Computed values

ordered MoSe1.5Te0.5 [P-6m2] was studied in HSE06+D3(BJ) (remark: doubtful: it includes the strain energy of another functional's geometry), where its ΔHf equals -0.6 eV per atom.

W2S2SeTe [P3m1] was studied in MACE-MPA-0+D3(BJ) (machine-learned potential), where its atomic volume equals 20 Å^3/atom.

Within OFR2, Sr2Pt4AgSb3 [P-4m2] (-4.5% axial strain along [001] at fixed cross-section) is found to have a total energy per atom referenced to zero strain of 23.45 meV/atom and a uniaxial stress σ (positive in tension) of -7.739 GPa.

Within MN12-SX, AgCu [P4/mmm] (+2% uniaxial strain along [100], other dimensions held) is found to have a N(E) within ~0.2 eV of EF of 0.234 states/eV per atom.

Within DFT-HSE06, CuSO4 [I-4] (same cell size and shape as AgSO4) is found to have a maximum site-projected spin moment of 0.791 Bohr magnetons. Measurements on unstrained CuSO4 (Pnma) find an ordered moment of 0.83 μB (for Cu, 4.2 K).

KGdTe2 [R-3m] was studied in DFT-PBEsol, where its atomic volume equals 35 Å^3/atom. Experimentally, it has a volume of 35.66 Å³/atom (diffraction).

ScFe2CoC [P4/mmm] was studied in rVV10 (remark: doubtful: the result may owe much to the strain of another method's geometry), where its maximum site-projected spin moment equals 1.065 Bohr magnetons.

C7H11NO5 [P-1] was studied in DFT-r2SCAN, where its calculated band gap equals 3.0 eV.

ScTaO4 [Cmmm] (+2% uniaxial strain along [010]) was studied in B3LYP, where its calculated lowest direct band-gap energy E_dir equals 4.149 eV.

Within DFT-PBEsol, Sc4FeZn3 [P4/mmm] (remark: without LO-TO splitting) is found to have an ω_max(Γ) of 295 cm-1.

α-SnSe was studied in GAM, where its hole effective mass mh* harmonically averaged over directions equals 0.314 m_e and its median optical excitation energy equals 2.812 eV. In the lab, it shows a hole mass of 0.15 m_e (orthorhombic, density-of-states).

ordered BaCl1.5Br0.5 [P-3m1] was studied in DFT-HSE06 (remark: doubtful: two programs disagree under PBEsol), where its cell length c equals 7.629 Å.